Simulation summary

formula; space group; method; calculated band gap Eg [eV]; experiment
β-ZrNCl; -; HSE; 2.74; band gap = 3.0 eV
tetragonal CsInI₄ (cesium indium iodide); I4₁/a, tetragonal; HSEsol; 3.26; -
antifluorite Na₂Te; -; DD-r2SCANH with spin-orbit coupling; 3.66; -
LiCu3O4; C2/m; HSE; 1.72; -
orthorhombic RbNaCd₂Bi₂ intermetallic; Amm2, orthorhombic; r²SCAN; 0.00; -
LiNbO3-type MgTiO₃; R3c, rhombohedral; r2SCANh; 4.83; MgTiO3 (geikielite, R-3): band gap = 3.7 eV
monoclinic La₂ThSnS₆ (lanthanum thorium tin sulfide); P2₁/m, monoclinic; HSE; 0.84; -
SbAsTe3; R3m; HSE; 0.51; -